Calculated properties

## ilmenite-type CoO$_{3}$Ti
PBE+U results
remark: of the electrons alone, at long wavelengths
RI: 2.50
linear birefringence: 0.213

## Br$_{2}$Fe (P-3m1, No. 164)
rVV10 results
volume per atom: 24.9 Å³ per atom
experiment: volume 25.63 Å³/atom (293 K, diffraction)

## orthorhombic InLaO$_{3}$ (Pnma, No. 62)
DFT-PBEsol results
volume per atom: 13.9 Å³ per atom
experiment: volume 13.97 Å³/atom (295 K, diffraction)

## B$_{6}$P (R-3m, No. 166)
AM05 results
volume per atom: 8.7 Å³ per atom

## millerite (NiS) (R3m, No. 160)
PBE+D3 results
remark: D3 may have made this false
volume per atom: 13.4 Å³ per atom
experiment: volume 14.02 Å³/atom (diffraction)

## dolomite C$_{2}$CaMgO$_{6}$
r2SCAN+rVV10 results
compression modulus: 103 GPa
experiment: bulk modulus 94.8 GPa (trigonal, 298 K, adiabatic, Hill average from measured single-crystal stiffnesses, ultrasonic pulse)

## P$_{2}$Se$_{6}$Sn$_{2}$ (P2$_{1}$/c, No. 14)
DFT-PBEsol results
a: 6.841 angstrom
cell parameter along the b axis: 7.631 angstrom
lattice constant c: 11.494 angstrom
angle between the a and c axes: 124.91 degrees
experiment: a = 6.81, b = 7.679, c = 11.706 Å (diffraction structure determination, on the paper's own axes)

## defect chalcopyrite Ga$_{2}$Se$_{4}$Zn
r2SCAN+rVV10 results
volume per atom: 23.7 Å³ per atom

## tetragonal Ge$_{3}$Nb$_{5}$
r2SCAN+D3 results
volume per atom: 16.4 Å³ per atom

## InN
HSE06+D3 results
remark: of the electrons alone, at long wavelengths
RI: 2.63
linear birefringence: 0.0358
experiment: refractive index 3.05 (in the vicinity of the band gap)

## BiClTe (P6$_{3}$mc, No. 186)
vdW-DF-cx results
formation energy from the elements: -0.64 eV per atom
experiment: formation enthalpy -165 kJ/mol, or -0.571 eV per atom (give or take 0.023, at 298 K, from vapour pressures)

## Ga$_{4}$Se$_{7}$Sn (Pc, No. 7)
vdW-DF3-opt2 results
a: 7.627 angstrom
cell parameter along the b axis: 6.696 angstrom
lattice constant c: 13.096 angstrom
angle between the a and c axes: 107.11 degrees
experiment: a = 7.577, b = 6.666, c = 13.023 Å (293 K, X-ray diffraction, on the paper's own axes)

## tetragonal CaO$_{4}$W
BLYP results
remark: of the electrons alone, at long wavelengths
RI: 1.91
linear birefringence: 0.00993
experiment: refractive index 1.918 (scheelite, at 589 nm), size of the birefringence 0.017 (scheelite, single crystal, natural gem mineral)

## cotunnite (Cl$_{2}$Pb)
B3LYP results
a: 7.973 angstrom
cell parameter along the b axis: 4.596 angstrom
lattice constant c: 9.936 angstrom
experiment: a = 7.605 Å (compiled crystal data, on the paper's own axes)

## orthorhombic Se$_{2}$Si (Ibam, No. 72)
SCAN results
volume per atom: 29.8 Å³ per atom
experiment: volume 28.25 Å³/atom (diffraction)

## cementite (CFe$_{3}$)
vdW-DF2 results
magnetic moment per atom: 1.45 μB per atom
experiment: saturation moment per atom 1.2 μB (cementite, 291 K, average per Fe atom at 18 C)